First-principles data

Calculations on honeycomb Li2IrO3 with r2SCAN meta-GGA yield an Ir spin moment of 0.00 μB. Measurements on it find an ordered moment of 0.4 μB (for Ir, 5.9 K, neutron powder diffraction).